At the HSE06 level, hexagonal Mo₄B₂SnGe in P6̄m2, no. 187 shows a volume of 14.0 Å³/atom.

According to HISS, monoclinic Cu₂GeO₂ in C2/c, no. 15 has a volume of 13.2 Å³/atom.

At the PET-OMAD-S+D3(BJ) (machine-learned potential) level, 2H-tungsten diselenide in P6₃/mmc, no. 194 shows a volume of 18.8 Å³/atom. When it is measured, the volume is 20.26 Å³/atom (diffraction).

According to r2SCAN, monoclinic CsAuClF₂ in C2/m, no. 12 has a volume of 27.3 Å³/atom.

According to r2SCAN+SOC, Sr2BaCd in P4mm has a volume of 46.9 Å³/atom.

According to vdW-DF-cx, tetragonal niobium tetrafluoride in I4/mmm, no. 139 (-1% uniaxial strain parallel to [100]) has a volume of 13.4 Å³/atom.

At the SevenNet-l3i5 (machine-learned potential) level, tetragonal V₄GaSn in P4/mmm, no. 123 shows a volume of 15.1 Å³/atom.

According to HSE06, tetragonal AgHg₂GaTe₄ in I4̄2m, no. 121 has a volume of 33.1 Å³/atom.

At the OFR2 level, orthorhombic zirconium monogermanide in Cmcm, no. 63 (+1.5% equibiaxial strain in (001)) shows a volume of 18.8 Å³/atom.

At the B3LYP+SOC level, tetragonal LaIn₂O₄I in P4/mmm, no. 123 shows a volume of 19.3 Å³/atom.

At the r2SCAN level, L12-ordered Au₃Cu (-1.5% uniaxial strain parallel to [111]) shows a volume of 16.1 Å³/atom. In experiments on unstrained Au3Cu (Pm-3m), the volume is 17.07 Å³/atom (diffraction).

According to r2SCAN, cubic Rb₂PdH₆ in Fm3̄m, no. 225 (+1.6% uniaxial strain parallel to [110]) has a volume of 17.3 Å³/atom.

At the vdW-DF3-opt2 level, orthorhombic YTaN₂O in Pmc2₁, no. 26 shows a volume of 12.6 Å³/atom.

According to PET-OMAD-S (machine-learned potential), tetragonal NaGaTe₂ in I4/mcm, no. 140 has a volume of 27.4 Å³/atom.

According to r2SCAN, zinc-blende ZnTe (+1.5% equibiaxial strain in (111)) has a volume of 29.2 Å³/atom. Measurements on unstrained ZnTe (F-43m) find a volume of 28.22 Å³/atom (diffraction).

At the PET-OMat-S (machine-learned potential) level, orthorhombic CoNi₅ in Cmmm, no. 65 shows a volume of 10.8 Å³/atom.